DFT results

According to r²SCAN, Cu2 Te3 Y1 in C2/m has a G of 13 GPa and a Young modulus of 35 GPa.
According to r2SCAN+rVV10, Ag5 Hg2 Mg1 in Pbam has a ΔE_f of -0.06 eV atom⁻¹.
According to r²SCAN, As5 Ca2 Ni6 in I4/mmm has a density ρ of 6.64 g/cc, a formation energy ΔE_cp relative to the most competing phases of 29 meV per atom, a cohesive energy of 4.16 eV atom⁻¹ and a N(E_F) of 0.61 per eV per atom.
According to Eliashberg theory (on r2SCAN's linear response, with PBEsol's spin-orbit correction), Nb1 W4 in R-3m (spin-orbit: if heavy) has a r2SCAN-based isotropic Migdal–Eliashberg critical temperature corrected for spin-orbit interaction where applicable of 0.0 K, an anisotropic Eliashberg Tc with the r2SCAN functional (incl. SOC correction, if any) of 0.0 K, a λ_ep of 0.19, an Allen-Dynes logarithmic average frequency ω_ln (r2SCAN, any SOC correction included) of 19.5 meV, an electronic heat capacity coefficient calculated with r2SCAN, after any correction for spin-orbit interaction of 5.00 mJ/(mol K²) and a r2SCAN λ⟨ω²⟩ with spin-orbit correction where applied of 89 meV².
At the PBEsol, with HSE06's band energies level, Al5 As3 Se3 in Pmm2 shows a momentum scattering time of holes of 5 fs, a mobility of holes along the most favourable axis, computed using full matrix elements of 22 cm²/(V s), a thermopower magnitude at a hole density of 10¹⁸ cm⁻³ from the same model of 530 μV K⁻¹, a hole DOS effective mass from the HSE06 band structure of 2.31 m₀, a weighted electron mobility μ(m*_DOS/m_e)^(3/2) of 84 cm²/(V s) and a weighted hole mobility μ(m*_DOS/m_e)^(3/2) of 31 cm²/(V s).
At the r2SCAN+U level, Cu1 Fe1 Ga1 O4 in Imma shows a largest local moment of 3.99 μ_B, a saturation magnetic polarisation J_s of 0.00 T and a min(E_non-FM) − E_FM of -45 meV per magnetic atom.
According to r2SCAN+U, Co1 O6 Sb2 in P-31m has a ΔE_f of -1.55 eV atom⁻¹.
According to r²SCAN, Be3 Co4 V1 in R-3m has a mean atomic volume of 9.3 Å³/atom.
According to r²SCAN, Fe6CoGe in R-3m has a largest local moment of 2.93 μ_B, a saturation magnetic polarisation J_s of 2.18 T, an absolute spin polarisation at the Fermi level of 37 % and a min(E_non-FM) − E_FM of 47 meV per magnetic atom.
At the GW (G0W0 from r2SCAN) level, Ba2 O8 Sn3 in C2/m (start: r²SCAN) shows a calculated energy gap of 4.51 eV.
According to HSE, GaAlSb2 in P-4m2 has a HSE06 conduction-band complexity factor of 2.1, a m_e* (HSE06, lightest direction) of 0.14 m₀, a maximum eigenvalue of the electron effective mass tensor at the HSE06 level of 0.15 m₀, a smallest HSE06 direct gap between the first and second conduction bands near the band edge of 0.52 eV, an assured electron Fermi-surface complexity factor N_v*K* at the HSE06 level of 2.1 and an assured electron density-of-states effective mass (HSE06) of 0.24 m₀.
At the r²SCAN level, the (023) facet of As2 Ba2 Cd1 in Cmc2₁ (remark: may be polar) shows a surface energy γ of 0.61 J/m^2.
At the r²SCAN level, chalcopyrite ZnGeP₂ (gap: own, wavelength: 589, thickness: 500) shows a calculated offset of the absorption edge above E_g of 0.54 eV, a calculated Kane parameter E_p for the transition across the lowest direct bandgap of 0.00 eV, a n(589 nm) of 3.54 and a birefringence at 589 nm of 0.048. Experimentally, it has a refractive index of 3.09 (chalcopyrite) and a size of the birefringence of 0.039 (single crystal, positive uniaxial).
At the HSE level, brownmillerite-type Sr₂In₂O₅ shows a calculated energy gap of 2.36 eV.
According to r2SCAN+rVV10, O8 Rb1 Se2 Y1 in P-3m1 has a density ρ of 3.55 g/cc, a formation energy ΔE_cp relative to the most competing phases of 42 meV per atom and a cohesive energy of 4.49 eV atom⁻¹.
According to Boltzmann equation in PET-OMat, on a structure that the potential relaxed and DFT didn't, Mn2Co3Al in Cmmm (temperature: 600) (remark: without scattering by electrons or spins; metallic, and in good metals electrons carry most of the heat; the lattice part leaves out scattering by electrons, so may be too high) has a MLIP-BTE ⟨κ_lat⟩ at 600 K of 10.77 W m⁻¹ K⁻¹, a largest principal value of the lattice thermal conductivity tensor at 600 K (machine learning interatomic potential, phonon BTE) of 12.60 W m⁻¹ K⁻¹, a lowest directional lattice thermal conductivity at 600 K from the Boltzmann transport equation with a machine-learning interatomic potential of 8.14 W m⁻¹ K⁻¹, a highest-to-lowest directional ratio of lattice thermal conductivity κ_l at 600 K obtained by solving the BTE with a machine learning potential (MLP) of 1.55, a MLIP-BTE average κ_lat at 600 K with no isotope scattering of 10.77 W m⁻¹ K⁻¹ and an aa component of the lattice thermal conductivity tensor at 600 K (phonon Boltzmann equation, ML interatomic potential) of 11.57 W m⁻¹ K⁻¹.
At the Boltzmann equation in PET-MAD, on a structure that the potential relaxed and DFT didn't, with In's mass set to 96 level, In2 Mg1 O4 in Fd-3m (temperature: 300, mass of: In, mass: 96.0) shows a mean phonon thermal conductivity at 300 K from ML-potential Boltzmann transport with mass substitution on one element of 25.29 W m⁻¹ K⁻¹, a κ_L along the highest-κ_L direction with one element's mass modified (BTE, MLIP, 300 K) of 25.29 W m⁻¹ K⁻¹, a lowest directional κ_L at 300 K from the phonon Boltzmann transport equation using a machine-learning interatomic potential, with one element's mass modified of 25.29 W m⁻¹ K⁻¹, a κ_L,max/κ_L,min at 300 K with the mass of one element altered (MLIP, BTE) of 1.00, a MLIP-BTE mean phonon thermal conductivity κ_ph at 300 K with no isotopic disorder and the atomic mass of one element replaced of 25.40 W m⁻¹ K⁻¹ and an average phonon linewidth-to-frequency ratio at 300 K from the Boltzmann transport equation using a machine-learned potential with the mass of one element altered of 1.15 %.
According to r²SCAN, Co1 Mn1 P1 in Pnma has a bulk modulus B_0 of 172 GPa.
According to HSE, Mg1 Te1 in F-43m (temperature: 300) has a HSE06 lattice thermal conductivity κ_lat in the c direction at 300 K from the phonon Boltzmann equation of 17.63 W m⁻¹ K⁻¹.
According to r2SCAN+rVV10, chernovite (YAsO₄) has a bulk modulus B_0 of 145 GPa. In the lab, YAsO4 (I41/amd) shows a bulk modulus of 142 GPa (zircon, powder, 300 K, high-pressure XRD).
According to r²SCAN, In2 Ir1 Mg1 in Cmcm has a calculated energy gap of 0.00 eV.
According to r²SCAN, B4 Ti1 V1 in P6/mmm has a magnetic moment per atom of 0.00 μB per atom.
At the the Boltzmann equation for a metal (r2SCAN, scaled by Ziman's formula, with PBEsol's spin-orbit correction) level, rock-salt HfN in Fm-3m shows a ρ_ph(77 K) from Ziman's formula (r2SCAN, with any SOC correction) of 2.31 uOhm cm.
At the HSE06 with independent particles level, Ag1 F6 Ti1 in P-1 shows an Abbe number ν_d calculated with HSE06 bands of 19.1, a HSE06 high-frequency dielectric constant in the independent-particle approximation of 2.45 and an optical absorption coefficient at 193 nm (HSE06 bands) of 24.11 per μm.